First-principles data

According to r2SCAN+rVV10, B33 ZrNi in Cmcm has a longitudinal acoustic velocity (vL) of 5.18 km/s, a transverse elastic wave velocity of 2.27 km/s and a Debye temp. of 294 K. As measured, it has a Debye temperature of 270 K (CrB type).
At the DFT-PBE level, CeS in Fm-3m shows a ΔEf of -2.06 eV atom⁻¹. When it is measured, the formation enthalpy is -456.7 kJ/mol (298 K).
At the HSEsol level, chalcopyrite SnZnAs2 shows a ΔEf of -0.25 eV atom⁻¹. In the lab, it shows a formation enthalpy of -58.6 kJ/mol, or -0.152 eV/atom.
According to DFT (LDA), Au in Fm-3m has a lattice parameter a of 4.047 Å. In experiments on it, a = 4.07 Å (cubic).
At the vdW-DF2 level, LiLuF4 in I41/a shows a c33 of 157 GPa, a c44 of 38.6 GPa and a c66 of 26.2 GPa.
According to r2SCAN+rVV10, L12 AuCu3 in Pm-3m has a c33 of 213 GPa, a c44 of 80.0 GPa and a c66 of 80.0 GPa. In experiments on AuCu3 (Pm-3m), the C44 is 66.3 GPa (single crystal).
At the hybrid DFT (HSE06) level, Na2ZnSn2S6 in Fdd2 shows a calculated lowest direct bandgap of 2.89 eV. As measured, it has a band gap of 2.71 eV (orthorhombic).
At the r2SCAN+D4 level, CaCu5-type Ni5La shows a ΔEf of -0.22 eV atom⁻¹. When it is measured, the formation enthalpy is -157.8 kJ/mol (298 K, direct reaction calorimetry).
At the revTPSS level, wurtzite CdS shows a modulus of elasticity in shear (isotropic) of 15.1 GPa, an E (polycrystalline average) of 41.6 GPa, an isotropic transverse contraction ratio of 0.375, a c11 of 77.1 GPa, a c12 of 48.0 GPa and a c13 of 41.4 GPa. Experiment gives it a shear modulus of 15 GPa, a Young's modulus of 42 GPa (hexagonal, polycrystal, 293 K), a Poisson's ratio of 0.364 (isotropic average of measured elastic constants), a C11 of 83.1 GPa (greenockite, single crystal, 298 K, constant electric field), a C12 of 53.2 GPa (hexagonal, single crystal, constant electric field) and a C13 of 45.67 GPa (B4 (α-ZnS type), 300 K).
At the hybrid DFT (HSE06) level, FeCo2Si in Fm-3m shows a volume per atom of 11.1 Å³ per atom.
At the PET-MAD, harmonic, on a structure that the potential relaxed and DFT didn't level, rock-salt RbBr (remark: without LO-TO splitting) shows a top zone-centre optical mode of 87 cm⁻¹. In experiments on RbBr (Fm-3m), the highest zone-centre phonon is 88 cm⁻¹ (film, far-infrared transmission).
At the r2SCANh level, orthorhombic OsB2 in Pmmn shows a volume per atom of 9.1 Å³ per atom. In experiments on it, the volume is 9.14 Å³/atom (diffraction).
According to LAK, marcasite-type RuAs2 in Pnnm has a ΔEf of -0.40 eV atom⁻¹.
At the hybrid DFT (HSE06) level, Ba2HgS5 in Pnma shows a ΔEf of -1.30 eV atom⁻¹.
According to DFT-PBEsol, L21 GaMnRu2 has a lattice parameter a of 5.914 Å. Experiment gives it a = 5.992 Å (L21, 298 K).
According to AM05, NaCl-type YbTe (remark: the same as its TO mode, since it is a metal in this method) has a zone-center LO phonon frequency of 123 cm⁻¹. Experiment gives it a zone-centre LO phonon of 145 cm⁻¹ (IR).
At the B3LYP level, tetragonal TiPbO3 in P4mm (remark: it relaxed far from the starting structure) shows a calculated band gap of 3.76 eV.
According to PBE+D3, 1T-TiSe2 in P-3m1 (remark: the same as without the splitting, since it is a metal in PBE+D3) has a highest zone-center phonon frequency with LO-TO splitting of 311 cm⁻¹.
At the vdW-DF-cx level, orthorhombic PdTi martensite shows a ΔEf of -0.56 eV atom⁻¹.
At the revPBE+D3 level, hauerite (MnS2) in Pa-3 (remark: D3 may have made this false; in its own antiferromagnetic order) shows a net spin moment of 0.00 Bohr magnetons per atom.
At the rev-vdW-DF2 level, cyanospinel K2ZnC4N4 shows a volume per atom of 22.2 Å³ per atom. Measurements on it find a volume of 22.41 Å³/atom (diffraction).
At the AM05 level, Rh in Fm-3m shows a modulus of elasticity in shear (isotropic) of 177 GPa, an E (polycrystalline average) of 444 GPa, an isotropic transverse contraction ratio of 0.252, a c11 of 475 GPa, a c12 of 211 GPa and a c13 of 211 GPa. When it is measured, the shear modulus is 149.9 GPa, the Young's modulus is 372 GPa (fcc), the Poisson's ratio is 0.26 (polycrystal, 295 K), the C11 is 413 GPa (fcc, 300 K) and the C12 is 193.5 GPa (single crystal, 300 K).
At the r2SCAN+U level, CrLiGe2O6 pyroxene shows a c33 of 178 GPa, a c44 of 63.7 GPa and a c66 of 73.2 GPa.
According to DD-RSH-CAM with spin-orbit coupling, rock-salt LiBr (on the r2SCAN structure) has a calculated band gap of 7.61 eV. In experiments on it, the band gap is 7.95 eV (NaCl structure).
According to PBE0, Ta3N5 in Cmcm has a ΔEf of -1.16 eV atom⁻¹. Measurements on it find a formation enthalpy of -849.8 kJ/mol, or -1.101 eV/atom (powder, high-temperature oxide melt drop solution calorimetry).
At the B3LYP level, SnGa4Ba4Se12 in P-421c shows a ΔEf of -1.37 eV atom⁻¹.
According to RPBE, orthorhombic FeYO3 in Pnma (remark: without LO-TO splitting) has a top zone-centre optical mode of 533 cm⁻¹.
According to RPBE, InTi2C in P63/mmc has a ΔEf of -0.65 eV atom⁻¹.
At the DFT-PBEsol level, chalcopyrite GaAgS2 shows a volume per atom of 21.0 Å³ per atom. In experiments on GaAgS2 (I-42d), the volume is 21.15 Å³/atom (diffraction).
At the SCAN level, B1 BaO shows a volume per atom of 21.2 Å³ per atom.
At the PET-OMATPES (a learned potential that was trained on r2SCAN), at its own relaxed structure and not DFT's level, D023 Al3Hf shows a ΔEf of -0.43 eV atom⁻¹. Measurements on Al3Hf (I4/mmm) find a formation enthalpy of -148 kJ/mol (powder, 300 K, high-temperature direct drop calorimetry).
According to RPBE, Zr2SnC MAX phase in P63/mmc has a modulus of elasticity in shear (isotropic) of 77.5 GPa, an E (polycrystalline average) of 192 GPa, an isotropic transverse contraction ratio of 0.237, a c11 of 217 GPa, a c12 of 59.4 GPa and a c13 of 81.4 GPa. Measurements on it find a Young's modulus of 178 GPa.